DFT results

## C2H8AgClN2O4 [P21/c]
r²SCAN+rVV10 results
mean Bader charge on silver atoms: 0.55 e
mean Bader charge on carbon atoms: 0.33 e
mean Bader charge on oxygen atoms: -1.05 e
mean Bader charge on nitrogen atoms: -1.10 e
mean Bader charge on hydrogen atoms: 0.24 e
mean Bader charge on chlorine atoms: 3.28 e

## YPaN2Se [I4mm]
HSE results
calculated smallest direct gap: 2.66 eV
calculated electronic band gap E_g with SOC included: 2.42 eV
calculated min. direct gap (incl. SOC): 2.47 eV

## MoPt3 [Pmmn]
r²SCAN results
calculated VBM–CBM gap: 0.00 eV

## Na4SnSe4 [P-421c]
r²SCAN+rVV10 results
tin 5s occupation number per atom: 1.2
centroid of the occupied Sn 5s PDOS (E_VBM = 0): -7.52 eV
tin 5p occupation number per atom: 2.1
selenium 4p occupation number per atom: 4.9
centroid of the occupied Se 4p PDOS (E_VBM = 0): -1.44 eV

## RuPd7Pt4 [P-3m1]
r²SCAN results
avg. Bader vol. (Ru): 14.1 Å³
avg. Bader vol. (Pd): 14.3 Å³
avg. Bader vol. (Pt): 16.1 Å³

## GaPaV2O8 [Cmmm]
r²SCAN results
mean combined spin moment of each V atom and the polarization it induces: 1 μB

## AgAu7 [Fm-3m]
r²SCAN results
avg. Bader vol. (Ag): 15.2 Å³
avg. Bader vol. (Au): 17.8 Å³

## Mg6RhIr [Pmm2]
r²SCAN results
Fermi-level DOS projected onto Rh 4d orbitals (per eV per Rh atom): 0.47
Fermi-level DOS projected onto Ir 5d orbitals (per eV per Ir atom): 0.50

## C15H18N2O2S [P-1]
r²SCAN+rVV10 results
carbon 2p occupation number per atom: 2.9
centroid of the occupied C 2p PDOS (E_VBM = 0): -4.84 eV
hydrogen 1s occupation number per atom: 0.6
centroid of the occupied H 1s PDOS (E_VBM = 0): -5.28 eV
oxygen 2p occupation number per atom: 4.8
centroid of the occupied O 2p PDOS (E_VBM = 0): -3.36 eV

## Ba3SrSb2O9 [P-1]
r²SCAN results
electron effective mass at 12° from the c axis: 0.40 mₑ
conduction-band effective mass 8° off the ac-plane normal: 0.48 mₑ
conduction-band effective mass at 16° from the a axis: 0.49 mₑ

## PdAu8Al6 [R-3]
r²SCAN results
optical absorption per unit volume of a small spherical particle in water between 400 and 700 nm: 13 μm²/μm³
optical absorption per unit volume of a small spherical particle in water between 700 and 1350 nm: 3.5 μm²/μm³

## CHKN4O [P21/c]
r²SCAN+rVV10 results
average volume per atom: 12.3 Å^3/atom
experimental value: volume = 13.24 Å³/atom (298 K, diffraction)

## AgBiTeO6 [P-31c]
r²SCAN results
lightness (L*): 41
CIE a*: -4
CIE 1976 b* coordinate: -7
C*_ab: 8

## Y4AgIn [P4/mmm]
r²SCAN results
modulus of rigidity: 27.9 GPa
Young's modulus E: 71.5 GPa
lateral contraction ratio ν: 0.28
calculated density: 5.70 g/cm^3
inverse volume compressibility: 54.7 GPa
universal anisotropic index: 1.3

## NaMnCl4 [C2/c]
r²SCAN+U+rVV10 results
conduction-band effective mass at 5° from the a axis: 2.5 mₑ
effective mass of electrons along the crystallographic b axis: 14 mₑ
effective electron mass at 5° to the ab-plane normal: 28 mₑ

## SrCeCuSeS2 [Cmcm]
r²SCAN results
average volume per atom: 24.8 Å^3/atom